Ni₂PdIrSi₂Ge₂ (Pm), (001) in-plane biaxial strain of +1.5% / DFT-r2SCAN / volume 14.2 Å³/atom
MgHfO₃ (magnesium hafnate) (I4/mcm) / SevenNet-0 (machine-learned potential) / volume 12.5 Å³/atom
barium hafnium zirconium selenide (Ba₂HfZrSe₆) (P3̄m1) / SevenNet-l3i5 (machine-learned potential) / volume 29.3 Å³/atom
RuFeSe4 (P2/m) / WC / volume 17.5 Å³/atom
Ca₆P₃Br₂Cl (P31m) / PET-OMAD-S (machine-learned potential) / volume 28.7 Å³/atom
ZnCd₃S₃Se (R3m), (101̄0) in-plane biaxial strain of +1.6% / PBEsol+D3 / volume 23.5 Å³/atom
LiPF₆ (lithium hexafluorophosphate) (R3̄), (0001) in-plane biaxial strain of +2% / DFT-PBE / volume 12.2 Å³/atom
niobium molybdenum nitride (NbMoN₂) (P3̄m1), +3% [0001] uniaxial strain / MACE-MPA-0 (machine-learned potential) / volume 10.6 Å³/atom
Bi₅SbTe₆ (P3m1) / PBE+D3(BJ) / volume 33.1 Å³/atom
zirconium titanium nitride (Zr₃Ti₄N₇) (R3m), +1.5% [0001] uniaxial strain / DFT-PBE / volume 10.8 Å³/atom
ZrHfS₃Se (P3m1), (0001) in-plane biaxial strain of +2.4% / PBE+D3(BJ) / volume 23.2 Å³/atom
Sr3HfPb2O9 (Cmmm) / DFT-r2SCAN / volume 14.7 Å³/atom
Y-Ir-Ni compound Y₂IrNi (Fm3̄m) / PET-OMat-S (machine-learned potential) / volume 19.8 Å³/atom
MgZrO₃ (magnesium zirconate) (C2/m) / SevenNet-0 (machine-learned potential) / volume 13.5 Å³/atom
zirconium titanium oxide (Zr₃TiO₈) (P4̄m2) / PET-OMAD-S (machine-learned potential) / volume 10.7 Å³/atom
L12 Ru₃Nb, (001) in-plane biaxial strain of -0.8% / CHGNet 0.3.0 (machine-learned potential) / volume 15.0 Å³/atom
manganese telluride (Mn₂Te₃) (R3̄c), (0001) in-plane biaxial strain of +0.8% / DFT-PBEsol (remark: doubtful) / volume 22.3 Å³/atom
L12 Pt3Fe (Pm-3m) / SevenNet-0 (machine-learned potential) (remark: not the ground state) / volume 14.6 Å³/atom; vs experiment: volume 14.42 Å³/atom (diffraction)
AlBC (P6̄m2) / DFT-PBEsol / volume 9.4 Å³/atom
GaAlN2 (P3m1) / PBE+D3(BJ) / volume 11.0 Å³/atom
ZnSnN₂ (zinc tin nitride) (P6̄m2) / rev-vdW-DF2 / volume 15.1 Å³/atom
Mg-Co-Ni-Sn compound MgCo₃Ni₃Sn₆ (Cmm2), (001) in-plane biaxial strain of -1.6% / DFT-PBEsol / volume 15.4 Å³/atom
MoReSe4 (P-6m2) / rev-vdW-DF2 / volume 20.3 Å³/atom
Ni (Fm-3m) / r2SCAN+rVV10 / volume 10.4 Å³/atom; vs experiment: volume 10.94 Å³/atom (293 K, diffraction)